Benchmark for As4O6 (Fd-3m)

### Volume
| source | value | notes |
|---|---|---|
| HSE06 | 19.99 Å³/atom | calculated |
| experiment | 16.98 Å³/atom | diffraction |
| experiment | 16.97 Å³/atom | 295 K, diffraction |

### Band gap
| source | value | notes |
|---|---|---|
| G0W0 from r2SCAN, by G0W0, as the ionisation rates use it | 7.09 eV | calculated |
| HSE06 | 5.40 eV | calculated |
| experiment | 4.0 eV | senarmontite type |

### Formation energy
| source | value | notes |
|---|---|---|
| HSE06 | -1.207 eV/atom | calculated |
| experiment | -1313.9 kJ/mol, or -1.3618 eV/atom | formation enthalpy, octahedral, 298 K |

### Density
| source | value | notes |
|---|---|---|
| HSE06 | 3.29 g/cm³ | calculated |
| experiment | 3.87 g/cm³ | arsenolite, 298 K, X-ray density |
| experiment | 3890 kg/m³, or 3.89 g/cm³ | cubic (arsenolite) |
| experiment | 3.86 g/cm³ | cubic |